Simulation summary

Ti₄NbVSi₄ (space group #83); GGA-PBEsol; mean atomic volume: 14.6 Å3/atom
CaAuLi (space group #44); LDA; mean atomic volume: 20.3 Å3/atom
Sr2Au2ZnSi5 (space group Amm2), -1% uniaxial strain along [100]; r²SCAN+SOC; mean atomic volume: 19.6 Å3/atom
Sr₆Bi₃IBr₂ (space group #12); r²SCAN; mean atomic volume: 39.2 Å3/atom
AgCuCdSnSeS₃ (space group #1), (010) in-plane biaxial strain of +1.5%; PET-MAD-S 1.6 (machine-learned potential); mean atomic volume: 23.8 Å3/atom
In3GaSeS3 (space group Pm); HSE; mean atomic volume: 25.8 Å3/atom
rock salt InN (space group #225); PET-OMAD-S (machine-learned potential); mean atomic volume: 12.6 Å3/atom [lab value: InN (P63mc): volume 15.39 Å³/atom (diffraction)]
InGaS₃ (space group #36), -2% uniaxial strain parallel to [100]; HSE06+D3(BJ); mean atomic volume: 21.3 Å3/atom
ZrSe5 (space group Cmcm), -1.6% uniaxial strain along [001]; r²SCAN+D3(BJ); mean atomic volume: 26.0 Å3/atom
ordered EuS₀.₂₅Te₀.₇₅ (space group #12); MACE-MPA-0 (machine-learned potential); mean atomic volume: 32.3 Å3/atom
MgSiPAs (space group #9); r²SCAN; mean atomic volume: 22.1 Å3/atom
θ-TaN (space group P-6m2), -1.5% biaxial strain in the (10-10) plane; r²SCAN+SOC; mean atomic volume: 10.5 Å3/atom [lab value: unstrained TaN (P-6m2): volume 10.78 Å³/atom (diffraction)]
CaHfO₃ (space group #148); GGA-PBEsol; mean atomic volume: 13.3 Å3/atom
Rb₂In₂As₂O (space group #12); r²SCAN; mean atomic volume: 27.8 Å3/atom
CaLa₂GeN (space group #123); PET-MAD-S 1.6 (machine-learned potential); mean atomic volume: 24.1 Å3/atom
Al₂TaC₃ (space group #164), (101̄0) in-plane biaxial strain of +2%; GGA-PBEsol; mean atomic volume: 10.4 Å3/atom
CuInSTe (space group #24); r²SCAN+SOC; mean atomic volume: 25.5 Å3/atom
ordered Mg₀.₂₅Cd₀.₇₅S₀.₂₅Se₀.₇₅ (space group #160), (0001) in-plane biaxial strain of +2%; GGA-PBEsol; mean atomic volume: 27.3 Å3/atom
InCdBiBr5Cl (space group P1); PET-OMAD-S (machine-learned potential); mean atomic volume: 34.1 Å3/atom
Mg₆Pd₂Cu (space group #164); r²SCAN; mean atomic volume: 17.4 Å3/atom
Al4SnSb (space group P4/mmm); HISS+SOC; mean atomic volume: 22.9 Å3/atom
Be₃Hg₂ZnTe₆ (space group #156); r²SCAN; mean atomic volume: 27.7 Å3/atom
α-cristobalite SiO₂, (100) in-plane biaxial strain of +2%; HSE; mean atomic volume: 15.9 Å3/atom [lab value: unstrained SiO2 (P41212): volume 14.35 Å³/atom (diffraction)]
Y2IrSi (space group Amm2); mBEEF; mean atomic volume: 21.9 Å3/atom
MgZn₂Se₃ (space group #119), (001) in-plane biaxial strain of -1%; PET-OMat-S (machine-learned potential); mean atomic volume: 24.5 Å3/atom
MgWO₄ (space group #88); LDA; mean atomic volume: 10.4 Å3/atom [lab value: MgWO4 (P2/c): volume 11.00 Å³/atom (diffraction)]
ordered LaZnAl₂Si₀.₅Ge₀.₅ (space group #38); optB86b-vdW; mean atomic volume: 19.7 Å3/atom
Te₄Bi₃AsSe₂ (space group #8); optB86b-vdW; mean atomic volume: 31.2 Å3/atom
SrSi₂ (space group #166); PET-OMat-S (machine-learned potential); mean atomic volume: 24.3 Å3/atom [lab value: SrSi2 (P4132): volume 23.26 Å³/atom (diffraction)]
AgSrCO3F (space group P-6m2); LDA; mean atomic volume: 14.0 Å3/atom
LaPtIn3 (space group I4mm); GGA-PBEsol; mean atomic volume: 24.2 Å3/atom
ordered RhBiSe₀.₇₅S₀.₂₅ (space group #146); GGA-PBEsol; mean atomic volume: 20.3 Å3/atom